{"formula": "BaSi2", "sg": "P6/mmm", "xc": "DFT (r2SCAN)", "calculated band gap Eg [eV]": 0.00, "experimental value": "BaSi2 (phase not stated): band gap = 1.3 eV (approximate value)"}
{"formula": "Hf3TiS8", "sg": "P-3m1", "case": "2D slab, 2L", "xc": "DFT (r2SCAN)", "calculated band gap Eg [eV]": 0.91}
{"formula": "Sb2SeTe2", "sg": "P21/m", "xc": "HSEsol", "calculated band gap Eg [eV]": 0.54, "experimental value": "Sb2SeTe2 (R-3m): band gap = 0.34 eV (296 K, optical transmission)"}
{"formula": "YBi2O4Br", "sg": "P4/mmm", "xc": "DFT (PBE)", "calculated band gap Eg [eV]": 1.27}
{"formula": "BeCl2", "sg": "P-3m1", "case": "2D slab, 4L", "xc": "HSE06@PBE", "calculated band gap Eg [eV]": 7.22}
{"formula": "(001)-oriented ZnSnO3 surface", "sg": "C2/m", "case": "17.7 Å thick film", "xc": "DFT (PBEsol)", "calculated band gap Eg [eV]": 1.31, "experimental value": "bulk ZnSnO3 (R-3): optical gap = 3.7 eV (at an unstated temperature, by optical absorption)"}
{"formula": "NaZnSb", "sg": "P4/nmm", "xc": "DFT-LDA", "calculated band gap Eg [eV]": 0.00}
{"formula": "Ge2SSe", "sg": "P21/m", "xc": "hybrid DFT (HSE06)", "calculated band gap Eg [eV]": 1.75, "experimental value": "Ge2SSe (alloy, Pnma): band gap = 1.28 eV (optical absorption)"}
{"formula": "W2S3Se", "sg": "Pm", "case": "sheet, 3 layers", "xc": "DFT-LDA", "calculated band gap Eg [eV]": 1.00}
{"formula": "(001)-oriented Hf2S3O surface", "sg": "P21", "case": "19.7 Å thick film", "xc": "HSE06@PBE", "calculated band gap Eg [eV]": 2.41}
{"formula": "SnGeTe2", "sg": "P4/mmm", "case": "(110) surface, 15.3 Å film", "xc": "DFT (r2SCAN)", "calculated band gap Eg [eV]": 0.00}
{"formula": "InGa2Al3As6", "sg": "Cm", "case": "(010) surface, 12.2 Å film", "xc": "WC", "calculated band gap Eg [eV]": 0.93}